DFT results

| compound | space group | case | expt. | theory | mean atomic volume [Å3/atom] |
|---|---|---|---|---|---|
| Bi₂CdGe | I-42d, No. 122 | - | - | r2SCAN meta-GGA | 34.8 |
| AlMg₆Sn | P4/mmm, No. 123 | - | - | mBEEF | 21.2 |
| AsBa₄BiMg₂Sb₂ | Pm, No. 6 | - | - | r2SCAN meta-GGA | 37.1 |
| hcp Ni | P63/mmc | - | Ni (Fm-3m): volume = 10.94 Å³/atom (293 K, diffraction) | EAM (force field) | 11.0 |
| RuSiY | P-6m2, No. 187 | - | - | BEEF-vdW | 19.5 |
| Cl₄CsPdRb | Pmmm, No. 47 | - | - | SevenNet-l3i5 (machine-learned potential) | 36.9 |
| RhCu2In | P4/mmm | +2.4% uniaxial strain along [001] | - | r2SCAN+D3(BJ)-ATM+SOC | 14.2 |
| In₂La₃ | Immm, No. 71 | -1.2% biaxial strain parallel to (010) | - | r2SCAN+SOC | 31.7 |
| löllingite (As₂Fe) | - | - | volume = 15.24 Å³/atom (diffraction) | HSE06 hybrid DFT | 14.7 |
| Zr2P2O | C2/m | - | - | r2SCAN+SOC | 18.9 |
| NiSi₂ | Fm-3m, No. 225 | - | volume = 13.17 Å³/atom (diffraction) | CHGNet 0.3.0 (machine-learned potential) | 13.1 |
| Al₃ScZn₂ | P6/mmm, No. 191 | - | - | HSE03 | 17.6 |